- MnTe (P6₃/mmc): PBEsol (remark: not the ground state) cell volume per atom 20.8 Å³ per atom; vs expt.: MnTe (Fm-3m): volume = 26.73 Å³/atom (diffraction)
- Bi₃Cu₂In (Amm2): PBEsol heat of formation 0.18 eV per atom
- Cu₂GePSc (I4mm): PBEsol heat of formation -0.50 eV per atom
- Ti7Ru (I4/mmm): MACE-MPA-0 (machine-learned potential) B0 129 GPa
- Ca₂IrNi₃P₄ (P4̄m2): PET-OMat-S (machine-learned potential) cell volume per atom 14.9 Å³ per atom
- Co₂GeMg₂ (P4/mbm): TASK density of states within about 0.2 eV of the Fermi energy 0.675 states/eV per atom, spin polarisation in the vicinity of the Fermi level 0.91 %, largest local magnetic moment (spin contribution) 0.027 μ_B
- ClPTa (Cm): rev-vdW-DF2 density of states within about 0.2 eV of the Fermi energy 0.366 states/eV per atom
- LuB12 (Fm-3m), on the lattice of NpB12: LDA calculated band gap 0.00 eV; vs expt.: unstrained LuB12 (Fm-3m): band gap = 0 eV (a metal, no gap)
- LaPtAu2 (C2/c): rMS-RPBEl density of states within about 0.2 eV of the Fermi energy 0.437 states/eV per atom
- Ti3Mo4 (I4/mmm), at 2.5 GPa: r²SCAN density of states within about 0.2 eV of the Fermi energy 0.989 states/eV per atom
- FeTa₄Zn (P4/mmm): r2SCAN-L density of states within about 0.2 eV of the Fermi energy 0.924 states/eV per atom
- C3H3BrN2Se3 (P21/m): r2SCAN+rVV10 mh* (harmonic average over directions) 2.067 m_0
- S₆TaWZr (Cm): BEEF-vdW density of states within about 0.2 eV of the Fermi energy 0.387 states/eV per atom
- Co₂LiSi (Fm3̄m): PBEsol (remark: doubtful) heat of formation -0.46 eV per atom
- Fe2In3 (P-3m1): WC magnetic moment per atom 0.89 μ_B/atom
- Al₅CoNiTi₄ (Pm), -2% equibiaxial strain in (010): PBEsol density of states within about 0.4 eV of the Fermi energy 0.597 states/eV per atom, avg. in-plane stress (+ = tension) -5.165 GPa
- Ag₂BiIn₄S₄Sb (C222): PET-MAD-S 1.6+D3(BJ) (machine-learned potential) B0 51 GPa
- In₃Ti₂ (P4/m): PBEsol+DMFT max. long-lived d moment (PM state) 0.273 μ_B, largest equal-time local magnetic moment of any d shell 1.689 μ_B, quasiparticle mass renormalization 1.295
- MgO₄Sc₂ (Cmce): HSE06 theoretical density 3.675 g/cm³, ⟨dNN⟩ 1.980 angstrom, unit cell dimension a 5.500 angstrom, b lattice parameter 11.06 angstrom, cell parameter along the c axis 5.292 angstrom, avg. NN distance at the Sc site (8 neighbors) 2.513 angstrom
- Pb5Ge2Sn3 (Imm2), +1% biaxial strain in the (010) plane: MS1 calculated band gap 0.00 eV
- NiS₄Ti₂ (C2/m), external pressure of 2 GPa: optB88-vdW density of states within about 0.2 eV of the Fermi energy 0.313 states/eV per atom
- CePd₂Zn₃ (P6/mmm): r²SCAN magnetic moment per atom 0.23 μ_B/atom
- Co₄NiPt₅ (P2/m): r²SCAN magnetic moment per atom 1.09 μ_B/atom
- Au2CdGeS4 (I-42m): HSE06 electron effective mass m* 0.09 m_0
- isoferroplatinum (FePt₃), external pressure of 5 GPa: MVS (remark: not the ground state) magnetic moment per atom 1.26 μ_B/atom; vs expt.: Fe0.25Pt0.75 (alloy, Fm-3m) at ambient pressure: saturation moment per atom = 0.94 μB (4.2 K, magnetization)
- GaPu (I4/mmm): LDA (remark: doubtful: it relaxed to a cell whose proportions differ from the given one's by over 8%) cell volume per atom 18.7 Å³ per atom
- Hf₉Pd₁₁ (I4/m): MACE-MPA-0 (machine-learned potential) cell volume per atom 18.2 Å³ per atom
- Nb₁₅V (Cmmm): PBEsol cell volume per atom 17.2 Å³ per atom
- CoIn₅Y (P4/mmm), under uniaxial strain of +2.4% in the [001] direction, other dimensions fixed: PBEsol calculated band gap 0.00 eV
- ordered Hf₀.₂₅Zr₀.₂₅Ti₀.₅PdCuIn (I4̄2m): PET-OMat-S (machine-learned potential) elastic constant C44 62.21 GPa, νH 0.374
- CCoPdY₂ (P4/mmm), +2% equibiaxial strain in (001): r²SCAN unit cell dimension a 5.067 angstrom, cell parameter along the c axis 3.554 angstrom, theoretical density 6.464 g/cm³, ⟨dNN⟩ 2.343 angstrom, smallest first-neighbour distance of cobalt 1.777 angstrom, longest Co–neighbour distance in the first coordination sphere 1.777 angstrom
- Mn₂NbZr (I4₁/amd), (001)-layered antiferromagnetic order: PBEsol unit cell dimension a 6.169 angstrom, cell parameter along the c axis 12.31 angstrom, theoretical density 8.336 g/cm³, ⟨dNN⟩ 2.620 angstrom